r2SCAN gives Ce4Tc7Ge6 [Im-3m] a maximum local magnetic moment of 0.32 μ_B, a saturation magnetization of 0.10 T, a modulus of the electron spin polarization P(E$_F$) of 24 % and a magnetic energy difference ΔE = E$_{other}$ − E$_{FM}$ (lowest-energy other order) of 7.6 meV per magnetic atom. r2SCAN predicts that the tetragonal B5 C1 K1(100) surface [No. 99] has a workfunction of 3.00 eV. r2SCAN gives tetragonal Ba9 O17 Sn4 [No. 82] a bulk elastic modulus of 103 GPa. r2SCAN, against HSE06's band edges gives an interstitial hydrogen atom ($\mathrm{H_{i}}$) in tetragonal aluminum thiophosphate [No. 82] a depth of the donor charge transition level from the CBM of 1.26 eV, an acceptor energy level E$_A$ measured from the top of the valence band of 2.28 eV, an ionisation energy of the defect's deepest level with respect to the closer band edge of 1.26 eV and a H⁺ interstitial formation energy at the valence band edge of -0.37 eV. r2SCANh gives rocksalt zinc(II) oxide [No. 225] a volume of 9.6 Å3/atom. Measurements on ZnO (P63mc) find a volume of 11.90 Å³/atom (293 K, diffraction). r2SCAN predicts that the trigonal Cu1 Pt2 Si2(0001) surface [No. 164] (slab: large) has a r2SCAN-calculated adsorption energy E$_{ads}$ for H$_2$O of -0.47 eV. the study of doping limits (r2SCAN, against HSE06's band edges) predicts that K2NiF4-type barium orthoplumbate has a VBM-referenced Fermi energy at the hole-doping limit of 1.00 eV and an E$_C$ − E$_F$ at the n-type doping limit of -0.63 eV. derived from r2SCAN, and from the RPA on the lowest face (on RPBE's orbitals, with r2SCAN's relaxation) predicts that tetragonal Hf3 O10 Sr4 [No. 139] has a Griffith fracture toughness (RPA) of 0.67 MPa √m. HSEsol gives triclinic At1 Ba8 Bi8 Cl39 [No. 1] a volume of 33.4 Å3/atom. HSE06, as a correction to r2SCAN+rVV10 predicts that the triclinic Al4 Cs1 Li1 Sb2 Te4(001) surface [No. 1] has an ionisation energy calculated with HSE06 of 2.03 eV and an electron affinity χ of the lowest-energy surface calculated with HSE06 of 0.17 eV. r2SCAN+rVV10 gives the monoclinic In3 Li3 Se4 Si1 Te4(101) surface [No. 7] a γ$_{surf}$ of 0.41 J/m^2. the study of adsorption in HSE06 (starting from r2SCAN+rVV10's structures) gives the orthorhombic Cd1 Ge1 In2 P4(110) surface [No. 31] a H adsorption energy (HSE06) of 0.40 eV. r2SCAN+rVV10 gives triclinic Bi3 Br4 V2 [No. 2] a maximum local magnetic moment of 2.52 μ_B, a saturation magnetization of 0.00 T and a magnetic energy difference ΔE = E$_{other}$ − E$_{FM}$ (lowest-energy other order) of -52 meV per magnetic atom. r2SCAN predicts that trigonal Zr$_6$In$_4$C$_3$H$_2$ [No. 156] has a volume of 17.0 Å3/atom. r2SCAN gives cubic Hf2 Ir1 Re1 [No. 225] a density ρ of 17.67 g/cm³, an energy above the convex hull of competing phases of -73 meV per atom, a cohesive energy per atom of 7.65 eV per atom and a total DOS at the Fermi energy of 0.14 per eV per atom. HSE06+D3 gives tetragonal silver(I) iodide [No. 129] a calculated VBM–CBM gap of 2.27 eV. In experiments on AgI (wurtzite, P63mc), the band gap is 2.8 eV (300 K). r2SCAN gives monoclinic Ir1 Rh5 Se8 [No. 10] a density ρ of 8.54 g/cm³, an energy above the convex hull of competing phases of 79 meV per atom, a cohesive energy per atom of 4.30 eV per atom and a total DOS at the Fermi energy of 0.38 per eV per atom. r2SCAN gives the orthorhombic Co1 Cu2 In3(110) surface [No. 65] a workfunction of 4.25 eV. r2SCAN, against HSE06's band edges gives Zn on Ga's site in LiAgGa2O4 [P-3m1] a dopant acceptor ionization energy E$_A$ − E$_V$ of 0.56 eV and an ionisation energy of the defect's deepest level with respect to the closer band edge of 0.56 eV. r2SCAN gives monoclinic Cl15 Li31 Mn1 O8 S1 [No. 8] a density ρ of 2.13 g/cm³, an energy above the convex hull of competing phases of 24 meV per atom and a cohesive energy per atom of 3.72 eV per atom. r2SCAN+rVV10 predicts that cubic Ca1 Cl6 Cs2 Zn1 [No. 225] has a magnetic moment of 0.00 μB per atom. r2SCAN+U, at the ground state's structure gives orthorhombic Ba1 Ga1 Lu1 O4 [No. 62] an estimated depth of the Ce³⁺ 5d level below the conduction band edge of -0.09 eV. HSE06, as a correction to r2SCAN+rVV10 gives the scheelite-type scandium vanadate(001) surface an ionisation energy calculated with HSE06 of 8.78 eV and an electron affinity χ of the lowest-energy surface calculated with HSE06 of 4.81 eV. r2SCAN+rVV10 gives rhombohedral ABBF [No. 146] a magnetic moment of 0.00 μB per atom.